vdW-DF2 gives tetrahedrite Cu12Sb4S13 a formation energy of -0.32 eV per atom. Experimentally, it has a formation enthalpy of -929.8 kJ/mol (powder, 298 K, EMF with a Cu+ solid electrolyte). PBE gives orthorhombic BaZnF4 (Cmc21) a bulk modulus of 56 GPa. PBEsol gives Heusler Ni2MnSn (Fm-3m) a spin moment of Ni of 0.24 μB and a spin moment of Mn of 3.42 μB. PBE predicts that monoclinic Pb5S2I6 (C2/m) has a volume of 39.1 Å³ per atom. Measurements on it find a volume of 35.26 Å³/atom (diffraction). BLYP gives orthorhombic La2ZrS5 (Pnma) a volume of 23.7 Å³ per atom. As measured, it has a volume of 21.71 Å³/atom (100 K, diffraction). r²SCAN+rVV10 predicts that paraguanajuatite (Bi2Se3) has a bulk modulus of 34 GPa. Measurements on it find a bulk modulus of 32.9 GPa (powder, equation-of-state fit). PBE0 gives chalcopyrite ZnSnP2 (I-42d) a lattice constant a of 5.663 Å and a lattice constant c of 11.328 Å. Measurements on ZnSnP2 (I-42d) find a = 5.65, c = 11.3 Å. PBE+D3 predicts that rock salt KI has an electronic permittivity of 2.91. When it is measured, the electronic permittivity is 2.7.